Computed values

wurtzite ZnSe in P6_3mc, hexagonal, uniaxial [1-100] strain of -0.75% by DFT (PBEsol) → effective mass of electrons 0.10 mₑ; vs experimental value: unstrained ZnSe (phase not stated): electron mass = 0.16 m_e (4.2 K, photoluminescence)
Se5 V2 in Pmmn, orthorhombic by r2SCAN+D3(BJ) → effective mass of electrons 0.93 mₑ
Mg1 O6 Pb1 Ti1 Zn1 in R3, rhombohedral by DFT-LDA → effective mass of electrons 0.46 mₑ
K1 O1 in Cmce, orthorhombic, uniaxial [100] strain of -0.75% by mBJ → effective mass of electrons 1.31 mₑ
SrPb2SnTe4 in P4/mmm, +1.5% shear strain between [110] and [001] by DFT (PBEsol) → effective mass of electrons 0.13 mₑ
C4 Ca1 O4 in I4_1/amd, tetragonal, uniaxial [100] strain of +0.8% by DFT (PBEsol) → effective mass of electrons 2.19 mₑ
cubic SrTiO3 in Pm-3m by DFT-LDA → effective mass of electrons 0.52 mₑ; vs experimental value: electron mass = 1.8 mₑ (roughly, a density-of-states mass, at light doping, below 9 K, from the electronic specific heat, on Nb-doped single crystals)
InSc2Al4N7 in R3m by DFT (PBEsol) → effective mass of electrons 0.37 mₑ